GGA-PBE gives ZrTi$_{3}$Ge$_{4}$Si$_{4}$ (space group C2) (remark: doubtful: it includes the strain energy of another functional's geometry) a formation energy of -0.47 eV/atom. MACE-MPA-0 (machine-learned potential) gives Cd$_{2}$ScAl$_{3}$O$_{8}$ (space group R-3m) a bulk modulus of 160 GPa. PET-OMat-S (machine-learned potential) predicts that kieserite-type H2CoSeO5 (biaxially strained by -3% in the (001) plane) has an energy relative to the unstrained cell of 7.737 meV/atom and a mean in-plane stress, positive in tension of -3.840 GPa. GGA-PBE predicts that TlAu$_{7}$O$_{4}$ (space group C2/m) has a theoretical smallest direct gap of 0.682 eV. rSCAN predicts that Zr$_{6}$NiTe$_{2}$ (space group P-62m) has a volume of 21.2 Å³/atom. DFT-LDA gives TiNb$_{2}$N$_{3}$ (space group P-3m1) (cell parameters taken from HfNb$_{2}$N$_{3}$) a density of states within about 0.2 eV of the Fermi level of 0.498 states/eV per atom. GGA-PBEsol predicts that Mg$_{2}$BVO$_{6}$ (space group R3) has a lattice constant a of 4.810 Å, a lattice constant c of 14.23 Å, a density of 3.604 g/cm³, a mean distance to the nearest neighbour of 1.647 Å, a shortest distance from V to its first shell of neighbours of 1.696 Å and a longest distance from V to its first shell of neighbours of 1.696 Å. Measurements on unstrained BiFeO3 (R3c) find a density of 8.37 g/cm³. Measurements on unstrained BiFeO3 (rhombohedrally distorted perovskite, R3c) find a = 3.965 Å (300 K). GGA-PBEsol gives rhombohedral BiFeO3 (space group R3c) (-1% uniaxial strain along [1-100]) a lattice constant a of 5.513 Å, a lattice constant c of 13.66 Å, a density of 8.601 g/cm³, a mean distance to the nearest neighbour of 2.007 Å, a shortest distance from Bi to its first shell of neighbours of 2.299 Å and a longest distance from Bi to its first shell of neighbours of 2.455 Å. When TaC (Fm-3m) is measured, the volume is 11.04 Å³/atom (diffraction). r²SCAN predicts that rock-salt TaC (space group Fm-3m) has a volume of 11.1 Å³/atom. GGA-PBE predicts that a sheet of Fe2PbGeI2 has a mean distance to the nearest neighbour of 2.670 Å, a height between the outermost atoms of 8.969 Å, a lattice constant a of 3.712 Å and a mean distance from the Fe site to its 6 nearest neighbours of 2.703 Å. GGA-PBE predicts that YGaN$_{2}$ (space group R-3m) has a hole mass (harmonic mean over directions) of 0.688 m_e. WC predicts that γ′-Fe$_{4}$C (under biaxial strain of +3% in the (001) plane) has a net magnetic moment of 1.72 μB/atom. GGA-PBE gives LaTiSi$_{2}$ (space group Pmn2$_{1}$) (under biaxial strain of +1% in the (001) plane) a density of states within about 0.2 eV of the Fermi level of 0.710 states/eV per atom, an energy relative to the unstrained cell of 2.448 meV/atom and a mean in-plane stress, positive in tension of 2.012 GPa. MACE-MPA-0 (machine-learned potential) predicts that LiBaBi (space group P-6m2) has a bulk modulus of 24 GPa. r²SCAN predicts that LiNbSe$_{3}$ (space group C2/c) has a density of 5.036 g/cm³, a mean distance to the nearest neighbour of 2.573 Å, a lattice constant a of 6.705 Å, a lattice constant b of 11.16 Å, a lattice constant c of 6.370 Å and a β of the conventional cell of 111.3 °. MACE-MPA-0 (machine-learned potential) gives AlGaN$_{2}$ (space group P3m1) a volume of 11.2 Å³/atom. GGA-PBE predicts that CdZn$_{2}$In$_{2}$O$_{6}$ (space group R3m) has a lattice constant a of 3.493 Å, a lattice constant c of 43.67 Å, a density of 6.142 g/cm³ and a mean distance to the nearest neighbour of 2.067 Å. r²SCAN gives InBSi (space group P6$_{3}$/mmc) a volume of 17.4 Å³/atom. Measurements on InBO3 (R-3c) find a band gap of 5.3 eV (calcite type, powder). DFT-LDA gives calcite-type InBO3 (space group R-3c) a theoretical band gap of 2.93 eV. DFT-LDA predicts that Si$_{3}$C$_{2}$Sn (space group P3m1) (at 2 GPa) (remark: doubtful: the k-mesh, or the interpolation on it, may be too coarse) has a density of states within about 0.2 eV of the Fermi level of 0.310 states/eV per atom. DFT-LDA predicts that CdHgSeTe (space group R3m) has a volume of 30.1 Å³/atom. GGA-PBEsol predicts that GaAl$_{3}$As$_{4}$ (space group Amm2) (+3% axial strain in the [100] direction) (remark: doubtful: the k-mesh, or the interpolation on it, may be too coarse) has a mean electronic relative permittivity of 10.73. GGA-PBEsol gives SrZn$_{2}$N$_{2}$ (space group P2/m) (-0.8% axial strain in the [100] direction) a volume of 14.5 Å³/atom. AM05 gives LuYSc$_{2}$O$_{6}$ (space group P4/mmm) a theoretical smallest direct gap of 2.453 eV.